Calculations on Li2RuOsO6 [R3, No. 146] with r2SCAN meta-GGA yield a formation energy from the elements of -1.51 eV/atom. Calculations on Lu2Th2O7 [Fd-3m, No. 227] with DD-r2SCANH with spin-orbit coupling yield a calculated band gap of 4.69 eV. Calculations on LiAuCl2 [R-3m, No. 166] with DD-r2SCANH with spin-orbit coupling yield a difference between the lowest direct and fundamental band gaps (E_dir − Eg) in DD-r2SCANH of 0.57 eV. With r2SCAN meta-GGA, we obtain for W4P [P-4m2, No. 115] a formation energy from the elements of -0.10 eV/atom. With r2SCAN+U, we obtain for Cu2CoCl4 [I-42m, No. 121] a formation energy from the elements of -0.77 eV/atom. Calculations on CsFe3O4 [I-42d, No. 122] with r2SCAN+U yield a calculated Eg^dir of 2.51 eV. With r2SCAN+rVV10, we obtain for La2Pd2Pb [P4/mbm] a net magnetization of 0.00 μB per atom. With r2SCAN meta-GGA, we obtain for Co2ZnGa [I4/mmm, No. 139] a maximum local magnetic moment of 1.16 μ_B, a magnetisation μ0M of 0.00 T, a magnitude of the spin polarization at the Fermi level of 0.0 % and a ferromagnetic stabilization energy relative to the lowest competing magnetic order of -31 meV per magnetic atom. With r2SCAN meta-GGA, we obtain for ordered MnCuAs0.5P0.5 [C222, No. 21] a net magnetization of 0.00 μB per atom. With r2SCAN+rVV10, we obtain for spinel CuCr2Se4 a maximum local magnetic moment of 2.84 μ_B, a magnetisation μ0M of 0.44 T, a magnitude of the spin polarization at the Fermi level of 54 % and a ferromagnetic stabilization energy relative to the lowest competing magnetic order of 46 meV per magnetic atom. Experiment gives it an ordered moment of 2.81 μB (for Cr, neutron diffraction) and a saturation moment per atom of 0.68 μB (5 K, magnetometry). Calculations on La2Ni2In [Pbam, No. 55] with r2SCAN meta-GGA yield a net magnetization of 0.00 μB per atom. With HSEsol, we obtain for rocksalt silver monobromide [Fm-3m, No. 225] a calculated Eg^dir of 3.75 eV, a mass per unit volume of 6.70 g/cm^3 and an E_compound − E_competing phases of -92 meV atom⁻¹. Experimentally, it has a density of 6.473 g/cm³ (rock-salt). Experimentally, AgBr (phase not stated) has a smallest direct gap of 4.44 eV (4.2 K, exciton peak plus binding energy, optical absorption). Calculations on L21 Ni2FeGa with DFT (PBE) yield a formation energy from the elements of -0.20 eV/atom. Calculations on Cs2PdBr2Cl3 [P4/mmm, No. 123] with HSEsol yield a volume per atom of 34.2 Å³ per atom. Calculations on MgCr2TiO6 [R3] with r2SCAN+U yield a volume per atom of 10.0 Å³ per atom. Calculations on Gd8O5N4H2 [R-3m, No. 166] with r2SCAN meta-GGA yield a formation energy from the elements of -2.42 eV/atom. With r2SCAN meta-GGA, we obtain for TmMg5Tl3 [Fmm2, No. 42] a mass per unit volume of 6.97 g/cm^3, an E_compound − E_competing phases of 68 meV atom⁻¹ and a DOS at the Fermi level of 0.45 per eV per atom. With DFT (PBE), we obtain for NiRuF6 [R-3] a maximum local magnetic moment of 1.59 μ_B, a magnetisation μ0M of 0.00 T and a ferromagnetic stabilization energy relative to the lowest competing magnetic order of -6 meV per magnetic atom. Calculations on MgV7H8 [Fm-3m, No. 225] with DFT (PBE) yield a net magnetization of 0.00 μB per atom. Calculations on RbNa2AuO2 [Pnnm, No. 58] with r2SCAN meta-GGA yield a volume per atom of 18.8 Å³ per atom. In experiments on RbNa2AuO2 (Pnnm), the volume is 18.90 Å³/atom (diffraction). With DFT (PBE), we obtain for YMoSbO6 [P2_1, No. 4] a calculated Eg^dir of 2.82 eV. With HSE06 hybrid DFT, we obtain for Ba2PbTeO6 [C2/m] a calculated Eg^dir of 4.09 eV, a mass per unit volume of 7.23 g/cm^3 and an E_compound − E_competing phases of -13 meV atom⁻¹. With r2SCAN meta-GGA, we obtain for Ni3Zn [I4/mmm] a formation energy from the elements of -0.11 eV/atom. With DFT (PBE), we obtain for TaReOs [Ama2] a volume per atom of 15.9 Å³ per atom. With r2SCAN meta-GGA, we obtain for GdPt2Al [Pnma, No. 62] (remark: the magnetic order is undecided) a net magnetization of 0.00 μB per atom. With DFT (PBE), we obtain for cubic magnesium fluorozirconate a formation energy from the elements of -3.69 eV/atom. Calculations on SrAl2Te4 [I422] with DFT (PBE) yield a volume per atom of 34.0 Å³ per atom. With r2SCAN meta-GGA, we obtain for Ba2EuCu3O6 [P4/mmm, No. 123] a maximum local magnetic moment of 6.07 μ_B, a magnetisation μ0M of 0.00 T, a magnitude of the spin polarization at the Fermi level of 0.0 % and a ferromagnetic stabilization energy relative to the lowest competing magnetic order of -116 meV per magnetic atom. With r2SCAN meta-GGA, we obtain for YIrTe [F-43m, No. 216] a volume per atom of 23.2 Å³ per atom. Calculations on NaYbSi2O6 [C2/c, No. 15] with DFT (PBEsol) yield a f-electron excitation energy to the unoccupied bands in the Hubbard-I approximation of 7.9 eV. With r2SCAN+rVV10, we obtain for RuTe2 [Pa-3] a net magnetization of 0.00 μB per atom. Calculations on CaN [C2/m, No. 12] with HSE06 hybrid DFT yield a calculated band gap of 1.30 eV.